Simulation summary

Formula	Symmetry	System	Functional	Remark	V/N [Å^3/atom]	observed
orthorhombic SrTaP<sub>2</sub>Cl	Ima2	+2.4% (001) biaxial strain	PET-OMAD-S (machine-learned potential)	-	23.1	-
tetragonal TiWAl<sub>6</sub>	P4/mmm	-	r2SCAN	-	15.1	-
tetragonal Fe<sub>2</sub>PtNi<sub>9</sub>	P4/mmm	+4.5% (100) biaxial strain	PBEsol	-	11.3	-
orthorhombic LaGaO<sub>3</sub>	Imma	-	vdW-DF-cx	-	11.9	LaGaO3 (Pnma): volume 11.78 Å³/atom (diffraction)
hexagonal Ge2Sb2Te5	P-3m1	-1% biaxial strain in the (0001) plane	rev-vdW-DF2	-	29.8	-
rhombohedral TeO<sub>3</sub>	R-3c	-1.5% (0001) biaxial strain	SevenNet-0 (machine-learned potential)	-	11.8	unstrained TeO3 (R-3c): volume 11.27 Å³/atom (diffraction)
wurtzite InSb	-	-	PBEsol	-	34.6	InSb (F-43m): volume 33.98 Å³/atom (diffraction)
MgMn6Ga6	P6/mmm	-	MACE-MPA-0 (machine-learned potential)	-	14.8	-
monoclinic Ga<sub>5</sub>Al<sub>2</sub>NAs<sub>6</sub>	Cm	-	GFN1-xTB (tight binding)	doubtful	21.7	-
Cs2BrI	P4/mmm	-	RPBE	-	52.9	-
cubic V<sub>6</sub>Co<sub>6</sub>B	Fd-3m	-	PBE	-	11.5	-
cubic perovskite SrNbO3	Pm-3m	-1% uniaxial strain along [001]	PET-OMat-S (machine-learned potential)	-	13.6	unstrained SrNbO3 (Pnma): volume 13.07 Å³/atom (diffraction)